First-principles data

Within r2SCAN+rVV10 shifted to the HSE06 gap, La₃ScS₆ (lanthanum scandium sulfide) [No. 148] is found to have a photon energy at which the direct absorption coefficient reaches 1 μm⁻¹ of 3.57 eV, a theoretical absorption edge offset above Eg of 0.06 eV, a photon energy at which the direct absorption coefficient reaches 10 μm⁻¹ of 3.63 eV, a direct contribution to the absorption coefficient at 589 nm of 0.00 per μm and a photovoltaic efficiency limit of a 0.5 μm film from direct optical transitions of 1.0 %. Sr₆Bi₂PN [No. 14] was studied in r2SCAN+rVV10, where its linear pressure coefficient of Eg equals 66.2 meV/GPa, its theoretical derivative of the band gap with respect to ln V equals -2.68 eV, its theoretical V(∂Eg^dir/∂V) equals -2.68 eV and its bulk modulus (K) equals 40.5 GPa. Ag₂PbPuBr₈ (silver lead plutonium bromide) [No. 2] was studied in r2SCAN+U, where its mean atomic volume equals 34 Å³ per atom. Within r2SCAN+U+rVV10, Tl₃CuMn₂Cl₈ (thallium copper manganese chloride) [No. 164] is found to have a Vzz(Cu) of -0.88 ×10²¹ V/m², an asymmetry parameter of the electric field gradient at Cu of 0.02, an absolute value of eQV_zz/h at the copper nucleus of 4.70 MHz, a highest-frequency Cu NQR line of 2.35 MHz, a Vzz(Mn) of -3.37 ×10²¹ V/m² and an asymmetry parameter of the electric field gradient at Mn of 0.00. Rb₂CuAsO₄ [No. 11] was studied in r²SCAN, where its per-atom electron population of the occupied As(4p) states equals 1.2, its As 4p-band center vs. VBM (occupied states) equals -5.81 eV, its per-atom electron population of the occupied O(2p) states equals 5.1 and its O 2p-band center vs. VBM (occupied states) equals -3.64 eV. Within r2SCAN+rVV10, LaPaSe₄ (lanthanum protactinium selenide) [No. 123] is found to have a me* of 3.00 m_e. Fr₂NaInAs₂ (francium sodium indium arsenide) [No. 72] was studied in r2SCAN+rVV10, where its mean atomic volume equals 34 Å³ per atom. Within r²SCAN, NiCoTe6 [R-3] is found to have a mean atomic volume of 24 Å³ per atom. Within r²SCAN, AgAlSbS₄ [No. 74] is found to have a ħω_p of 2.36 eV, a root-mean-square Fermi velocity of 3.83 ×10⁵ m/s, a product of electrical resistivity ρ and carrier mean free path λ of 35.8 ×10⁻¹⁶ Ω m², a plasma frequency along the direction where it is lowest of 1.94 eV, a Drude plasma energy (maximum over directions) of 2.73 eV and a ρ0λ along the best axis of 29.6 ×10⁻¹⁶ Ω m². Within r²SCAN, PdCu7 [Fm-3m] is found to have an elastic constant C11 of 210 GPa, an elastic constant C12 of 144 GPa and an elastic constant C44 of 92.5 GPa. Within r2SCAN+U+rVV10, NiRh₂F₁₁ (nickel rhodium fluoride) [No. 45] is found to have an effective electron mass in the a direction of 4.1 m_e, an electron effective mass along the b axis of 25 m_e and an electron effective mass along c of 41 m_e. AgHg6F12 [R-3] was studied in r²SCAN, where its per-atom electron population of the occupied Ag(4d) states equals 9.9, its normalized first moment of the occupied Ag 4d projected density of states about EF equals -1.67 eV, its per-atom electron population of the occupied Hg(5d) states equals 9.9, its normalized first moment of the occupied Hg 5d projected density of states about EF equals -6.17 eV, its per-atom electron population of the occupied F(2p) states equals 5.7 and its normalized first moment of the occupied F 2p projected density of states about EF equals -5.06 eV. the Ca-Rh-Pd compound Ca₃RhPd [No. 69] was studied in r²SCAN, where its unscreened plasma energy of the conduction electrons equals 4.12 eV, its unscreened plasma energy (minimum over polarisation directions) equals 3.23 eV, its lowest plasmon energy equals 9.41 eV, its quasi-static Q_LSPR (−ε1/ε2) at 633 nm equals 0.03, its absorptance averaged over the solar spectrum in the opaque limit equals 45 % and its luminous transmittance T_lum for a 10 nm thin film equals 38 %. the Au-In compound Au₆In [No. 148] was studied in r²SCAN, where its Au-5d N(EF) per eV per Au atom equals 0.096, its In-5s N(EF) per eV per In atom equals 0.15 and its In-5p N(EF) per eV per In atom equals 0.40. Within r²SCAN, ordered W₂.₅Mo₀.₅Cr₂ [No. 123] is found to have a fractional change in magnetic moment per fractional change in volume of 20.5 and a bulk modulus (K) of 292 GPa. In5Te [Cmmm] was studied in r²SCAN, where its imaginary part of the dielectric constant due to interband transitions at 0.5 eV equals 125, its imaginary part of the dielectric constant due to interband transitions at 0.75 eV equals 95, its imaginary part of the dielectric constant due to interband transitions at 1 eV equals 70, its imaginary part of the dielectric constant due to interband transitions at 1.25 eV equals 49, its imaginary part of the dielectric constant due to interband transitions at 1.5 eV equals 36 and its imaginary part of the dielectric constant due to interband transitions at 2 eV equals 21. Within r2SCAN+U, Bi₁₇W₃O₃₃ (bismuth tungsten oxide) [No. 1] is found to have an E_hull of 53 meV atom⁻¹ and a theoretical density of 9.01 g/cm3. Within r2SCAN+rVV10, AgBi2SbS5 [Cmc21] is found to have an average Ag Bader charge of 0.43 e, an average Bi Bader charge of 1.33 e, an average Sb Bader charge of 1.22 e and an average S Bader charge of -0.86 e. K₂CaSi₄O₁₀ [No. 2] was studied in r2SCAN shifted to the HSE06 gap, where its long-wavelength limit of the optical refractive index n∞ equals 1.52, its high-frequency relative permittivity equals 2.32, its real part of the complex refractive index at 589 nm equals 1.53, its birefringence in the long-wavelength limit equals 0.009, its birefringence at 589 nm equals 0.009 and its Abbe coefficient equals 73. RbHoGeS3 [P21/m] was studied in r2SCAN+rVV10, where its heat of formation equals -1.5 eV per atom. Within r²SCAN, Zn4MnS5 [Cm] is found to have a mean atomic volume of 20 Å³ per atom. Within r2SCAN+rVV10 shifted to the HSE06 gap, C₁₇H₁₆N₄O₂ [No. 2] is found to have a refractive index at 589 nm for light polarized at 44° to a of 1.65, a refractive index at 589 nm at 43° to the c axis of 1.81 and a principal refractive index at 589 nm (36° from b) of 1.92. Within r²SCAN, Li₂MoO₄ (lithium molybdenum oxide) [No. 148] is found to have a mean atomic volume of 13 Å³ per atom. Experimentally, Li2MoO4 (R-3) has a volume of 13.49 Å³/atom (150 K, diffraction). Within r²SCAN, the Cu-Ag-Au-Zn compound Cu₂Ag₂AuZn₂ [No. 12] is found to have a per-atom electron population of the occupied Zn(3d) states of 10 and a normalized first moment of the occupied Zn 3d projected density of states about EF of -7.78 eV.